Computed values

CaIn [#221]
functional: r2SCAN meta-GGA
average volume per atom: 28.4 Å³ per atom

Co₁₁Pd₃ [#156], +2.4% (0001) biaxial strain
functional: EAM (force field)
average volume per atom: 12.4 Å³ per atom

LaLi₂In [#225], at a pressure of 1 GPa
functional: r2SCAN meta-GGA
average volume per atom: 22.1 Å³ per atom

Zr₃SiO₈ [#10]
functional: GGA-PBEsol
average volume per atom: 11.5 Å³ per atom

CoPt₃Al₆ [#156]
functional: PET-OMat-S (machine-learned potential)
average volume per atom: 15.6 Å³ per atom

W₂Ni₃Co₃ [#38]
functional: GGA-PBEsol
average volume per atom: 11.3 Å³ per atom

SnMgO₂ [#99], at a pressure of 3 GPa
functional: PBE+D3(BJ)
average volume per atom: 15.4 Å³ per atom

LiAlSi [#129]
functional: r2SCAN meta-GGA
average volume per atom: 17.8 Å³ per atom
experimental value: LiAlSi (F-43m): volume 17.38 Å³/atom (diffraction)

NiS [#129], at a pressure of 2 GPa
functional: GGA-PBEsol
average volume per atom: 15.0 Å³ per atom
experimental value: NiS (R3m) at ambient pressure: volume 13.96 Å³/atom (diffraction)

scheelite-type AgTcO₄
functional: SevenNet-0 (machine-learned potential)
average volume per atom: 14.6 Å³ per atom
experimental value: volume 13.84 Å³/atom (100 K, diffraction)

V2ZrSnH2 [Pmm2]
functional: GGA-PBEsol
average volume per atom: 12.0 Å³ per atom

NaLiCl₂ [#123], -3% (001) biaxial strain
functional: WC
average volume per atom: 18.9 Å³ per atom

Sr₂ZrSnO₆ [#38]
functional: SevenNet-0+D3(BJ) (machine-learned potential)
average volume per atom: 14.1 Å³ per atom

SnC₈Si [#1], ordered, space group P1, 60% unlike pairs
functional: PET-OMat-S (machine-learned potential)
average volume per atom: 8.3 Å³ per atom

MnS2 [Pa-3], spins ferromagnetic
functional: GGA-PBEsol
average volume per atom: 13.4 Å³ per atom

Dy11Fe4Tl4In5 [Cmmm]
functional: GGA-PBE
average volume per atom: 24.2 Å³ per atom